Calculated properties

As measured, Nb (Im-3m) has a volume of 17.98 Å³/atom (diffraction). According to revPBE, Nb (Im-3m) has a volume of 18.3 Å³/atom.

At the AM05 level, HfTiVN3 (P3m1) (+0.8% biaxial strain in the (10-10) plane) shows a volume of 9.9 Å³/atom.

At the SevenNet-l3i5 (machine-learned potential) level, PtNi3Ge2Si2 (Pm) (-0.75% biaxial strain in the (001) plane) shows a volume of 13.7 Å³/atom.

According to r²SCAN, orthorhombic In2GaTe2Se (Immm) (-1.5% uniaxial strain along [010]) has a volume of 26.9 Å³/atom.

According to GGA-PBEsol, Y2BiO2 (I4/mmm) (+1.5% biaxial strain in the (001) plane) has a volume of 20.0 Å³/atom.

According to PET-OMat-S (machine-learned potential), Ti2GaAl (Pmm2) (-1.5% uniaxial strain along [100]) has a volume of 15.9 Å³/atom.

According to GGA-PBEsol, orthorhombic potassium beryllium nitride KBeN (Cmce) has a volume of 13.4 Å³/atom.

When SrSe (Fm-3m) is measured, the volume is 30.23 Å³/atom (diffraction). At the GGA-PBEsol level, rocksalt SrSe shows a volume of 29.9 Å³/atom.

According to r²SCAN, ScGaN2 (P3m1) has a volume of 13.0 Å³/atom.

At the r²SCAN level, WGe2 (I4/mmm) shows a volume of 15.1 Å³/atom.

According to GGA-PBEsol, trigonal tantalum tungsten titanium nitride TaWTi2N4 (P3m1) (+2.4% uniaxial strain along [0001]) has a volume of 10.1 Å³/atom.

Measurements on Na4HgP2 (R-3m) find a volume of 26.32 Å³/atom (diffraction). According to LDA, Na4HgP2 (R-3m) has a volume of 24.7 Å³/atom.

At the GGA-PBE level, orthorhombic tantalum molybdenum silicide Ta2MoSi6 (C222) shows a volume of 14.3 Å³/atom.

According to SevenNet-l3i5 (machine-learned potential), orthorhombic NiCu2Al3 intermetallic (Fmm2) (remark: doubtful: it relaxed to a cell whose proportions differ from the given one's by over 8%) has a volume of 13.8 Å³/atom.

According to GGA-PBEsol, trigonal Au4Ag5Sn3 intermetallic (P3m1) has a volume of 18.5 Å³/atom.

As measured, Si (Ia-3) has a volume of 18.26 Å³/atom (diffraction). At the PET-OMAD-S (machine-learned potential) level, Si-III shows a volume of 18.0 Å³/atom.